## monoclinic RhTeI (space group P2_1/m)
r²SCAN+D4 results
average volume per atom: 28 Å3/atom

## monoclinic TlMnTe2 (space group C2/m)
r²SCAN results
average volume per atom: 33 Å3/atom

## orthorhombic Ho3Pt4Si4 (space group Immm)
GGA-PBE results
average volume per atom: 18 Å3/atom

## triclinic Li2Pd3As2O12 (space group P-1)
r²SCAN results
average volume per atom: 11 Å3/atom

## cubic MnFe6NiN2 (space group Fm-3m)
r²SCAN results
average volume per atom: 11 Å3/atom

## tetragonal Fe2WO6 (space group I4_1/amd)
GGA-PBE results
average volume per atom: 18 Å3/atom
observed: Fe2WO6 (Pbcn): volume = 10.59 Å³/atom (diffraction)

## CrClF (space group Pmmn)
GGA-PBE results
average volume per atom: 23 Å3/atom

## orthorhombic CsAu2As (space group Imma)
r²SCAN results
average volume per atom: 38 Å3/atom

## rhombohedral NaBiPoI2 (space group R3m)
optB86b-vdW results
average volume per atom: 36 Å3/atom

## Na2BaP4O12 (space group P4/nbm)
r²SCAN results
average volume per atom: 14 Å3/atom

## rhombohedral Sc2CrWO6 (space group R32)
r²SCAN results
average volume per atom: 11 Å3/atom

## hexagonal Th2OsTe (space group P6_3/mmc)
GGA-PBE results
average volume per atom: 29 Å3/atom